Within GW (G0W0 from LDA), LiF ((111) in-plane biaxial strain of -1%) is found to have a calculated smallest direct gap of 14.21 eV. As measured, unstrained LiF (Fm-3m) has a band gap of 13.6 eV (direct, at zone centre).

Within WC, AlN ((0001) in-plane biaxial strain of +2.4%) is found to have a volume of 11 Å³ per atom. When unstrained AlN (P63mc) is measured, the volume is 10.43 Å³/atom (diffraction).

AlAs (-1% uniaxial deformation along [111]) was studied in GGA-PBEsol (remark: without LO-TO splitting), where its highest zone-center phonon equals 357 cm⁻¹. When unstrained AlAs (zinc blende, F-43m) is measured, the highest zone-centre phonon is 363 cm⁻¹ (Raman).

LiIrAl2 (space group Fm-3m) was studied in GGA-PBEsol, where its formation energy equals -0.7 eV per atom.

RuSe₂ (space group Pa3̄, cubic) (under an applied pressure of 4.5 GPa) was studied in GGA-PBEsol, where its shear modulus (Hill average) equals 108.3 GPa, its Young's modulus (Hill average) equals 271.4 GPa, its elastic constant C11 equals 379.9 GPa, its elastic constant C12 equals 84.56 GPa, its elastic constant C44 equals 87.83 GPa and its Poisson's ratio (Hill average) equals 0.253.

Within GGA-PBEsol, GeO2 (space group I41/amd) is found to have a shear modulus (Hill average) of 89.78 GPa, a Young's modulus (Hill average) of 231.3 GPa, an energy relative to the rutile structure of 72.21 meV/atom, a Poisson's ratio (Hill average) of 0.288 and a longitudinal speed of sound in a polycrystal of 7.403 km/s. As measured, GeO2 (amorphous) has a longitudinal speed of sound of 3.61 km/s (290 K). As measured, GeO2 (amorphous, vitreous) has a shear modulus of 18.1 GPa (298 K), a Young's modulus of 43.3 GPa (298 K) and a Poisson's ratio of 0.197 (298 K).

Hg₃STe₂ (space group I4̄m2, tetragonal) was studied in Stillinger-Weber (force field), where its lowest optical phonon at the zone centre (negative if imaginary) equals 46.04 cm⁻¹.

Within PET-OMAD-S (machine-learned potential), AlGaIn₂N₄ (space group P4̄2m, tetragonal) is found to have an elastic constant C44 of 103.3 GPa, a Poisson's ratio (Hill average) of 0.293, a Vickers hardness (empirical estimate) of 11.43 GPa, a longitudinal speed of sound in a polycrystal of 6.527 km/s, a transverse speed of sound in a polycrystal of 3.529 km/s and an elastic Debye temperature of 497.9 K.